DFT results

## BaNiF₆ (barium hexafluoronickelate(IV)) (space group R-3m), (0001) plane strained biaxially by +1.5%
DFT (r2SCAN) results
orientationally averaged effective hole mass (harmonic average): 5.035 m0
E_strained − E_unstrained: 1.357 meV/atom
average of the two in-plane principal stresses (tension taken as positive): 1.656 GPa

## Mg₄RbSb₃ (space group P4/mmm)
PBEsol+D3(BJ) results
orientationally averaged effective hole mass (harmonic average): 0.553 m0

## HgSe (space group P3221), +2.4% uniaxial strain along [1-100]
TASK results
orientationally averaged effective hole mass (harmonic average): 1.267 m0
measured: unstrained HgSe (zinc blende, F-43m): hole mass 0.78 m_e (single value)

## C₂N₂O₆S₂ (space group C2/c), at a pressure of 6 GPa
r²SCAN+rVV10 results
remark: doubtful
orientationally averaged effective hole mass (harmonic average): 4.369 m0

## ordered PbSe₀.₈Te₀.₂ (space group P6₃/mmc)
DFT (r2SCAN) results
orientationally averaged effective hole mass (harmonic average): 0.353 m0

## C₁₀H₁₂O₈ (space group P-1), at a pressure of 4 GPa
DFT-LDA results
orientationally averaged effective hole mass (harmonic average): 3.504 m0

## PbZn3SSe3 (space group Pmm2)
GLLB-SC results
remark: doubtful
orientationally averaged effective hole mass (harmonic average): 0.727 m0

## rhombohedral moly disulfide, +6.75% [11-20]/[0001] shear strain
TASK results
orientationally averaged effective hole mass (harmonic average): 0.730 m0
measured: unstrained MoS2 (2H, P63/mmc): hole mass 0.8 m_e (in the basal plane, 20 K, ARPES)

## PbLa₂BaO₆ (space group R-3)
TASK results
orientationally averaged effective hole mass (harmonic average): 1.060 m0
median of the energy distribution of optical transitions: 9.516 eV

## zinc metasilicate ilmenite, +3.6% [0001] uniaxial strain, lateral dimensions fixed
DFT (PBEsol) results
remark: doubtful
orientationally averaged effective hole mass (harmonic average): 1.761 m0

## Pb₂CdBr₆ (space group R-3m)
rVV10 results
orientationally averaged effective hole mass (harmonic average): 0.826 m0
arithmetic mean of the Voigt and Reuss shear moduli: 7.80 GPa
E_VRH: 20.67 GPa
c11: 35.70 GPa
c12: 15.29 GPa

## MoW3S8 (space group Imm2), -0.5% uniaxial strain along [100]
GFN1-xTB (tight binding) results
orientationally averaged effective hole mass (harmonic average): 1.004 m0

## ordered In₀.₅Al₀.₂₅Ga₀.₂₅S (space group P1)
AM05 results
orientationally averaged effective hole mass (harmonic average): 0.300 m0

## GaIn₂Se₂S (space group P3m1), at a pressure of 1 GPa
HLE17 results
orientationally averaged effective hole mass (harmonic average): 0.374 m0

## ordered In₀.₂₅Sc₀.₂₅Al₀.₅N (space group P3m1)
AK13 results
orientationally averaged effective hole mass (harmonic average): 0.737 m0

## Ca₂Ba₂Sb₂Se (space group I4/mmm)
LDA (VWN) results
orientationally averaged effective hole mass (harmonic average): 0.403 m0

## Li6PO5Br (space group F-43m), +1.5% biaxial strain in the (001) plane, other dimensions held
DFT (PBEsol) results
remark: doubtful
orientationally averaged effective hole mass (harmonic average): 2.499 m0

## tetragonal yttrium orthoniobate, (001) plane strained biaxially by -2%
mBJ results
remark: doubtful
orientationally averaged effective hole mass (harmonic average): 2.376 m0

## SnZrSr₂O₆ (space group Pmm2)
DFT (PBEsol) results
remark: doubtful
orientationally averaged effective hole mass (harmonic average): 1.158 m0

## pyrite titanium(IV) oxide
MVS results
orientationally averaged effective hole mass (harmonic average): 0.794 m0
median of the energy distribution of optical transitions: 4.565 eV
measured: TiO2 (anatase, I41/amd): hole mass 0.8 m_e

## Sr₂GeO₄ (strontium orthogermanate) (space group Fddd), uniaxially strained by -0.8% along [100]
DFT (r2SCAN) results
remark: doubtful
orientationally averaged effective hole mass (harmonic average): 1.839 m0

## AuKRbAs (space group P2₁/m)
SOGGA results
remark: doubtful
orientationally averaged effective hole mass (harmonic average): 1.444 m0

## LaBaNaBr₆ (space group P3), (0001) plane strained biaxially by +0.5%
DFT (r2SCAN) results
remark: doubtful
orientationally averaged effective hole mass (harmonic average): 0.927 m0

## BaKAs (space group F-43m), using the KBaSb cell parameters
DFT-LDA results
remark: doubtful
orientationally averaged effective hole mass (harmonic average): 1.226 m0

## PNO₂F₆ (space group C2/m), (001) plane strained biaxially by +1%
r²SCAN+D3(BJ) results
remark: doubtful
orientationally averaged effective hole mass (harmonic average): 9.082 m0

## dinickel orthosilicate spinel, (001) plane strained biaxially by +3%
DFT (PBEsol) results
orientationally averaged effective hole mass (harmonic average): 1.421 m0
maximum site-projected spin moment: 1.556 Bohr magnetons
E_strained − E_unstrained: 17.46 meV/atom
average of the two in-plane principal stresses (tension taken as positive): 9.842 GPa
measured: unstrained Ni2SiO4 (Pnma): ordered moment 2.08 μB (for Ni, 2 K, neutron powder diffraction)

## CB₄Cl₆O (space group R3m), at a pressure of 0.5 GPa
rev-vdW-DF2 results
remark: doubtful
orientationally averaged effective hole mass (harmonic average): 5.435 m0

## Mg₅HgSe₄Te₂ (space group P3m1)
DFT (PBEsol) results
orientationally averaged effective hole mass (harmonic average): 0.342 m0

## C₄H₄Cl₂ (space group P-1)
r²SCAN+D3(BJ) results
remark: doubtful
orientationally averaged effective hole mass (harmonic average): 3.648 m0

## 2H delafossite AgInO₂
DFT (PBEsol) results
remark: doubtful: the gap is so narrow that the bands may be inverted
orientationally averaged effective hole mass (harmonic average): 1.167 m0

## ZnMg₅SSe₅ (space group R3)
DFT (r2SCAN) results
orientationally averaged effective hole mass (harmonic average): 0.582 m0

## Hf2TiS4Se2 (space group P3m1)
AK13 results
orientationally averaged effective hole mass (harmonic average): 0.408 m0